With RPBE, we obtain for the (110) facet of CsCl-type AlRu (10.6 Å film) a workfunction of 4.68 eV. Calculations on the (010) surface of WMoSi4 [Cmmm] (11.7 Å film) with r2SCAN+rVV10 yield a workfunction of 4.64 eV. Calculations on the Sb_Ge defect in monoclinic Sn₂HfGeN₄ [Cm, no. 8] (1 in 4) with BLYP yield a total spin magnetic moment of the cell of 0.967 Bohr magnetons and a highest spin magnetic moment among all atomic sites of 0.172 Bohr magnetons. Calculations on CsRbSnF6 [P3m1] with GGA-PBEsol yield an elastic stiffness c33 of 31.58 GPa, an elastic stiffness c44 of 9.91 GPa, a polycrystalline Poisson's ratio ν (Hill average) of 0.301, a v_L (polycrystal) of 2.856 km s⁻¹, a speed of sound (shear waves, polycrystal) of 1.524 km s⁻¹ and a Debye temperature Θ_D from the average sound velocity of 193.0 K. Calculations on monoclinic ZrNb₂Ga₉ [C2/m, no. 12] with GGA-PBEsol yield an electronic DOS in a window of about ±0.4 eV centered on the Fermi energy of 0.226 states/eV per atom. Calculations on a neutral Se-on-Te antisite in PtSeTe [P3m1] (27-atom cell) with PBE+D3(BJ) yield an electronic DOS in a window of about ±0.4 eV centered on the Fermi energy of 0.327 states/eV per atom. Calculations on a sheet of In2GaSe3 [P1] (1 layer) with PBE+D3(BJ) yield a CBM depth below vacuum of 4.20 eV. With AM05, we obtain for the (110) facet of tetragonal WNi [P4/mmm, no. 123] (7.5 Å film) a workfunction of 3.97 eV. With MACE-MPA-0 (machine-learned potential), we obtain for the (110) surface of CoNi2Si6 [Immm] (9.3 Å film) an E_surf of 1.26 J/m2. Calculations on the (110) facet of rock-salt lithium iodide (17.0 Å film) with GGA-PBE yield a CBM depth below vacuum of 2.11 eV. Experimentally, LiI (Fm-3m) has an electron affinity of 1.4 eV. With r2SCAN+D3(BJ), we obtain for the (112̄0) facet of rhombohedral ordered Cd₀.₅Hg₀.₅Se₀.₂₅Te₀.₇₅ [R3m, no. 160] (9.3 Å film) (remark: doubtful: it includes the strain energy of another functional's geometry) an E_surf of 0.29 J/m2. Calculations on the (112̄0) facet of hexagonal HfWN₂ [P6̄m2, no. 187] (5.8 Å film) with DFT-LDA yield an electronic DOS in a window of about ±0.2 eV centered on the Fermi energy of 0.621 states/eV per atom. With GGA-PBE, we obtain for the neutral Hᵢ defect in trigonal ordered Hf₀.₇₅Zr₀.₂₅S₂ [P3̄m1, no. 164] (36-atom cell) (remark: doubtful) a total spin magnetic moment of the cell of 0.000 Bohr magnetons and a highest spin magnetic moment among all atomic sites of 0.000 Bohr magnetons. Calculations on the Co_Cu defect in orthorhombic NiCuZn₂ [Pmmm, no. 47] (under -2.4% of biaxial strain in the (010) plane ({001} on the underlying tetragonal axes), 12.5% Co) with GGA-PBE yield a unit-cell parameter a of 2.633 Å, a unit-cell parameter b of 3.545 Å, a c-axis lattice parameter of 5.303 Å, an average of the 12 shortest interatomic distances from the doping site of 2.590 Å and a relative change in mean atomic volume of -0.503 %. Calculations on the (112̄0) facet of trigonal CoNiSbI [P3m1, no. 156] (7.8 Å film) with GGA-PBEsol yield a workfunction of 4.40 eV. With r2SCAN+rVV10, we obtain for Be12Ti [C2/m] an electronic DOS in a window of about ±0.4 eV centered on the Fermi energy of 0.197 states/eV per atom. With r2SCAN meta-GGA, we obtain for cubic lithium hydride [Fm3̄m, no. 225] a volume per atom of 8.2 Å3/atom. In the lab, it shows a volume of 8.16 Å³/atom (diffraction). With GGA-PBE, we obtain for the neutral C_Si defect in 2H-carborundum [P6₃mc, no. 186] (under -0.75% of biaxial strain in the (0001) plane, 36-atom cell, C-rich) (remark: doubtful: it includes the strain energy of another functional's geometry) an E_form of 2.69 eV. Calculations on hexagonal Mn₃Co₃AsP₂ [P6̄2m, no. 189] with GGA-PBE yield a formation enthalpy of -0.49 eV per atom. Calculations on the (010) facet of orthorhombic TiVSi₂ [Cmmm, no. 65] (6.3 Å film) with GGA-PBEsol yield an electronic DOS in a window of about ±0.2 eV centered on the Fermi energy of 0.987 states/eV per atom. With GGA-PBE, we obtain for the (010) facet of orthorhombic VCoSi [Pnma, no. 62] (7.0 Å film) a calculated band gap of 0.00 eV. With PBE+D3(BJ), we obtain for the Bi_Sn defect (next to 6 Se) in trigonal ordered SnS₀.₅Se₁.₅ [P3m1, no. 156] (12.5% Bi) a unit-cell parameter a of 3.822 Å, a c-axis lattice parameter of 11.91 Å, an average of the 6 shortest interatomic distances from the doping site of 2.834 Å and a relative change in mean atomic volume of 1.338 %. With WC, we obtain for monoclinic MgMnS₂ [Cm, no. 8] (remark: not the ground state) a highest spin magnetic moment among all atomic sites of 4.247 Bohr magnetons. Calculations on the (010) surface of Ti2SiGe [Cmmm] (6.5 Å film) with MACE-MPA-0 (machine-learned potential) yield an E_surf of 1.02 J/m2. Calculations on a (0001) film of niobium disilicide (about 9 Å thick, with Ta for the outermost Nb) with GGA-PBE yield an electronic DOS in a window of about ±0.2 eV centered on the Fermi energy of 0.771 states/eV per atom. With GGA-PBEsol, we obtain for BaThTe4 [C2/m] a bulk modulus B_0 of 38 GPa. Calculations on a (110) film of caesium (about 8 Å thick) with PBE+SOC yield an electronic DOS in a window of about ±0.2 eV centered on the Fermi energy of 0.847 states/eV per atom. Calculations on the Cl_Se defect (next to 3 Li) in hexagonal LiNa₂CuSe₂ [P6̄m2, no. 187] (12.5% Cl) with HSE06 hybrid DFT yield a calculated max. energy gap near E_F of 0.959 eV and a calculated gap between the highest occupied and lowest unoccupied levels of 0.000 eV. Calculations on the (010) facet of monoclinic Bi₄AsTe₄I [C2/m, no. 12] (8.7 Å film) with GGA-PBE yield a VBM depth below vacuum of 4.91 eV. With r2SCAN meta-GGA, we obtain for a (110) film of CoNiAl2 (about 10 Å thick) a net magnetic moment μ of 0.17 μB/atom. With GGA-PBE, we obtain for the (010) facet of orthorhombic WGeSi [Fmm2, no. 42] (7.0 Å film) an electronic DOS in a window of about ±0.2 eV centered on the Fermi energy of 0.643 states/eV per atom. With r2SCAN+rVV10, we obtain for a neutral N vacancy in willemite-II Si3N4 [I-43d] (28-atom cell) a total spin magnetic moment of the cell of 1 Bohr magnetons and a highest spin magnetic moment among all atomic sites of 0.102 Bohr magnetons.